DFT results

According to r2SCAN, CsLaCo2Ni2Ge4 (P-4m2) has a ΔE_f of -0.34 eV per atom. At the r2SCAN+rVV10 level, a neutral vacant Se site in AgAuSe4 (P21/m) (Se-rich) shows a defect formation energy of 1.40 eV. According to r2SCAN+U, Li3Ni2Al3O8 (C2/m) has a bulk modulus B_0 of 176 GPa. According to r2SCAN+U+rVV10, cobaltic oxide (C2/m) has a maximum local moment m_max of 2.71 μ_B, a saturation magnetisation μ_0M_s of 0.00 T and an energy change from FM to the most stable non-FM ordering of -134 meV per magnetic atom. According to the study of adsorption in HSE06+D4 (starting from r2SCAN's structures), the (100) face of monoclinic GaAlO3 (C2/m) has an E_ads of OH (HSE06+D4) of 2.14 eV. According to r2SCAN, Rh7Sn (Fm-3m) has a cell volume per atom of 14.4 Å^3/atom. According to r2SCAN, dipotassium tungstate (C2/m) has a theoretical E_g^dir of 5.43 eV. According to r2SCAN, the (111) face of ZrCoGa2Al3 (Cmmm) (no spin) has a γ_surf of 1.38 J m⁻². At the r2SCAN level, spinel cadmium indium selenide shows a clamped-ion permittivity ε_∞ computed with the r2SCAN functional of 8.01. At the r2SCAN+rVV10 level, Tl2ThF6 (P-62m) shows a volumetric mass density of 8.15 g/cm3, an energy above the convex hull of competing phases of 3 meV/atom and a cohesion energy of 5.16 eV per atom. At the r2SCAN+rVV10 level, Pt3Rh4Se11S2 (P3) (remark: the magnetic order is undecided) shows a net magnetic moment μ of 0.00 μ_B/atom. According to r2SCAN, CoTiN2 (I-42d) has a theoretical E_g^dir of 0.94 eV. According to r2SCAN, the (010) surface of Ca2CdO3 (Cmcm) has a γ_surf of 0.83 J m⁻². At the evGW0 from r2SCAN level, B2CS (I-42d) shows a smallest direct gap from eigenvalue self-consistent GW0 of 2.58 eV. According to r2SCAN, a neutral vacant Mg site in MgVO2 (P2/m) has a change in net magnetic moment per vacancy of 0.34 μ_B. In the lab, GeS (Pnma) shows a band gap of 1.69 eV (orthorhombic layered, 80 K, optical absorption). According to HSE06+D3, alpha-germanium monosulfide has a theoretical VBM–CBM gap of 1.78 eV. According to r2SCAN, the (110) face of full-Heusler Pd2MnSb has a workfunction of 4.48 eV. According to r2SCAN+rVV10, an Ag interstitial in PbZn6Ga8Se20 (I-4) (remark: may include the filling of a band) has a binding energy of a single interstitial Ag atom of -0.13 eV. Measurements on GaAs (zinc-blende, F-43m) find a surface energy of 0.86 J/m² ((110) face). According to r2SCAN, the (21-30) face of 4H-gallium arsenide has a γ_surf of 0.72 J m⁻². At the r2SCAN level, HfTiAu2 (P4mm) (remark: the magnetic order is undecided) shows a maximum local moment m_max of 0.49 μ_B, a saturation magnetisation μ_0M_s of 0.00 T, an absolute spin polarisation at the Fermi level of 0.00 % and an energy change from FM to the most stable non-FM ordering of -3 meV per magnetic atom. According to r2SCAN, W2GeSi3 (P4/nmm) has a bulk modulus B_0 of 221 GPa. At the r2SCAN level, RbBaHf6N9 (C2) shows a net magnetic moment μ of 0.00 μ_B/atom. Measurements on Mn2CoGa (F-43m) find a band gap of 0 eV (metallic, no gap). At the r2SCAN level, Mn2CoGa (P4/nmm) shows a theoretical VBM–CBM gap of 0.00 eV. At the r2SCAN level, Al14P8Te9 (P21) shows a cell volume per atom of 29.4 Å^3/atom. As measured, Co2MnSi (Fm-3m) has an ordered moment of 3.6 μB (L21, for Mn) and a saturation magnetisation of 1.282 T (bulk). At the r2SCAN level, L21 Co2MnSi shows a maximum local moment m_max of 3.08 μ_B, a saturation magnetisation μ_0M_s of 1.34 T, an absolute spin polarisation at the Fermi level of 100 % and an energy change from FM to the most stable non-FM ordering of 182 meV per magnetic atom. At the r2SCAN level, the (20-1) face of Cu2VBr5 (Cm) (slab: large) shows a r²SCAN adsorption energy of H of 0.55 eV, a CO adsorption energy (r2SCAN) of -0.05 eV and a difference in adsorption energy (H minus CO) at the r2SCAN level of 0.60 eV. According to r2SCAN+rVV10, against HSE06's band edges, a Zr-on-Ta substitution in tantalum oxytribromide (P42/mnm) has an acceptor transition level of the dopant relative to the valence-band maximum of 0.78 eV and a trap depth of the deepest defect level, relative to the nearest band edge of 0.78 eV. At the r2SCANh level, In13Ga14Sn2P27 (Pm) shows a theoretical E_gap with SO coupling of 1.13 eV, a volumetric mass density of 4.55 g/cm3 and an energy above the convex hull of competing phases of 64 meV/atom. At the r2SCANh level, AgIn8GaAl6O24 (Amm2) shows a theoretical VBM–CBM gap of 1.71 eV. At the HSE06 level, Ge3Si (P3m1) shows a theoretical VBM–CBM gap of 0.69 eV. At the r2SCAN level, the (120) face of CdZn4O5 (Pna21) shows a γ_surf of 1.08 J m⁻². According to r2SCAN, the (11-1) face of Ba15GdMnSc15O40 (P1) has a γ_surf of 1.03 J m⁻².